TlSe-type TlInTe2 by PBEsol -> cell volume per atom 31.5 Å^3/atom [experimental value: volume 32.38 Å³/atom (diffraction)]
YTi2Ga2Sb (space group P4mm, #99), pressurized to 2 GPa by AM05 -> cell volume per atom 19.5 Å^3/atom
Cu2FeSnS4 (space group Fmm2, #42), biaxial ε_∥ = -1.5%, (001) plane by PBE -> cell volume per atom 19.8 Å^3/atom [experimental value: unstrained Cu2FeSnS4 (P-42m): volume 19.84 Å³/atom (diffraction)]
FeBN2 (space group P-3m1, #164), pressurized to 4 GPa by rev-vdW-DF2 -> cell volume per atom 9.0 Å^3/atom
Mn2FeO3 (space group P2/m), -2.25% biaxial strain in the (001) plane by PBE -> cell volume per atom 10.3 Å^3/atom
orthorhombic MoGe2, biaxial ε_∥ = -3%, (001) plane by SevenNet-0 (machine-learned potential) -> cell volume per atom 15.7 Å^3/atom [experimental value: unstrained MoGe2 (Pnma): volume 15.65 Å³/atom (diffraction)]
NbWO5 (space group I4mm) by SevenNet-l3i5 (machine-learned potential) -> cell volume per atom 19.3 Å^3/atom
wurtzite SiC by non-SCC DFTB (tight binding) -> cell volume per atom 10.6 Å^3/atom [experimental value: volume 10.34 Å³/atom (diffraction)]
rock-salt YbO by PET-OMat-S (machine-learned potential) -> cell volume per atom 13.0 Å^3/atom [experimental value: volume 14.35 Å³/atom (diffraction)]
MnHgTe2 (space group R3m, #160) by PET-OMat-S (machine-learned potential) (remark: not the ground state) -> cell volume per atom 34.2 Å^3/atom
galena (PbS) (space group Fm-3m), -0.75% biaxial strain in the (001) plane by optB86b-vdW -> cell volume per atom 26.0 Å^3/atom [experimental value: unstrained PbS (Fm-3m): volume 26.15 Å³/atom (diffraction)]
PtTl4 (space group Im-3m), at 2 GPa by PBEsol -> cell volume per atom 27.0 Å^3/atom
Rh2CdSn (space group Fm-3m, #225) by PBE -> cell volume per atom 16.8 Å^3/atom
Mn2CoNi (space group Pmmm, #47), biaxial ε_∥ = -1%, (001) plane by PET-OMat-S (machine-learned potential) -> cell volume per atom 10.5 Å^3/atom
TiRu (space group Pm-3m), at 3 GPa by optB88-vdW -> cell volume per atom 14.3 Å^3/atom [experimental value: TiRu (Pm-3m) at ambient pressure: volume 14.42 Å³/atom (diffraction)]
Cs2SnBrI5 (space group I4mm, #107) by PBEsol -> cell volume per atom 41.9 Å^3/atom